First-principles data

When GaAlSb2 in Cm (+1.5% uniaxial strain along [010]) is calculated with DFT-r2SCAN, the strain energy Es is 1.707 meV per atom and the uniaxial stress σ (positive in tension) is 1.262 GPa.
When potassium iron(II) fluoride in P4/mmm is calculated with DFT-r2SCAN, the volume is 13.7 Å^3/atom. When KFeF3 (Pm-3m) is measured, the volume is 13.98 Å³/atom (diffraction).
When 2H-copper scandium oxide (-3% biaxial strain in the (0001) plane) is calculated with rigid-ion Morse (force field), the strain energy Es is 20.74 meV per atom and the average in-plane stress (tensile positive) is -9.208 GPa.
We ran HSEsol on Al2B3P5 in R3m and found that its calculated band-gap energy is 0.89 eV.
When Y2InGaO6 in P-6m2 (-1% biaxial strain in the (0001) plane) is calculated with PBE0@PBE, the calculated band-gap energy is 4.64 eV.
When yttrium niobate in P2_1/c (-2.4% uniaxial strain along [001]) is calculated with PET-OMAD-S (machine-learned potential), the volume is 12.9 Å^3/atom. When unstrained YNbO4 (C2/c) is measured, the volume is 12.36 Å³/atom (diffraction).
We ran DFT-PBEsol on hexagonal sodium antimonide in P6_3/mmc (-2.4% biaxial strain in the (11-20) plane) and found that its volume is 27.7 Å^3/atom. As measured, unstrained Na3Sb (P63/mmc) has a volume of 29.48 Å³/atom (diffraction).
We ran DFT-PBEsol on RuNiGe2 in Pmn2_1 (-3% biaxial strain in the (010) plane) and found that its calculated band-gap energy is 0.00 eV.
We ran DFT-HSE06 on Pb2F2ClBr in P4mm (-3% uniaxial strain along [100]) and found that its calculated smallest valence-to-conduction band gap at the same k-point is 4.109 eV.
When MoSSe in P3m1 is calculated with optB88-vdW, the calculated band-gap energy is 0.00 eV. Measurements on MoSSe (Janus 1H monolayer, P3m1) find an optical gap of 1.75 eV (monolayer, 77 K, photoluminescence).
When cuprous chromite in C2/m (+1% biaxial strain in the (001) plane) is calculated with mBJ, the magnetic moment per atom is 0.00 μB per atom.
When InAl2As2Sb in P3m1 is calculated with DFT (LDA), the elastic constant C44 is 27.70 GPa, the Voigt-Reuss-Hill Poisson ratio ν_VRH is 0.280, the empirically estimated Vickers hardness is 4.693 GPa, the polycrystalline longitudinal sound velocity is 4.650 km s⁻¹, the polycrystalline shear wave velocity is 2.571 km s⁻¹ and the Debye temperature from elastic wave velocities is 288.2 K.
When ice VIII (water) (+0.5% biaxial strain in the (001) plane) is calculated with GW (G0W0@PBE), the calculated band-gap energy is 8.59 eV. In experiments on unstrained H2O (ice, P63/mmc), the optical gap is 7.4 eV (ultraviolet absorption edge).
We ran DFT-PBEsol on SiGeN2O in P2_1 (+2% biaxial strain in the (100) plane) and found that its strain energy Es is 6.931 meV per atom and its average in-plane stress (tensile positive) is 4.473 GPa.
When HgZn3Te4 in P3m1 is calculated with PBE+D3, the electron band mass is 0.05 mₑ.
When α-cristobalite silica in P4_32_12 is calculated with DFT-PBE, the a is 5.074 Å, the c-axis length is 7.074 Å, the crystal density is 2.191 g/cm^3, the average distance from each atom to its closest neighbor is 1.636 Å, the distance from silicon to the closest atom in its first coordination shell is 1.636 Å and the maximum distance from Si to its first-shell neighbors is 1.636 Å. In the lab, it shows a = 4.971, c = 6.928 Å (α-cristobalite, 296 K) and a density of 2.3 g/cm³ (low cristobalite, 296 K).
When PbHgTe2 in R-3m is calculated with DFT-r2SCAN, the electronic DOS in a window of about ±0.2 eV centered on the Fermi energy is 0.326 states/eV per atom and the average Fermi velocity is 6.126 10⁵ m/s.
When magnesium silicon phosphide in Pna2_1 is calculated with PET-MAD-S 1.6 (machine-learned potential), the volume is 21.1 Å^3/atom. When MgSiP2 (I-42d) is measured, the volume is 20.65 Å³/atom (diffraction).
When InAlP2 in R3m (-1.2% uniaxial strain along [11-20]) is calculated with DFT (LDA), the volume is 22.2 Å^3/atom.
When In2GaAlS6 in R3 is calculated with HSE06@PBE, the calculated band-gap energy is 1.90 eV.
We ran DFT-PBE on Pb2SiGe3 in P3m1 (+3% biaxial strain in the (0001) plane) (remark: doubtful) and found that its strain energy Es is 11.94 meV per atom.
When CoPbH3 in Cmcm (at 4 GPa) is calculated with rVV10, the volume is 10.8 Å^3/atom.
When LiFe6SnGe3 in R3m (-1.6% biaxial strain in the (0001) plane) is calculated with DFT-PBEsol, the electronic DOS in a window of about ±0.4 eV centered on the Fermi energy is 0.758 states/eV per atom, the spin polarization P close to the Fermi level is -51.52 %, the largest single-site spin moment (m_max) is 1.662 μB, the strain energy Es is 6.360 meV per atom and the average in-plane stress (tensile positive) is -5.414 GPa.
When 4H-germanium in P6_3/mmc (started as P63/mmc) is calculated with Tersoff (force field), the volume is 22.6 Å^3/atom. When Ge (Fd-3m) is measured, the volume is 22.63 Å³/atom (diffraction).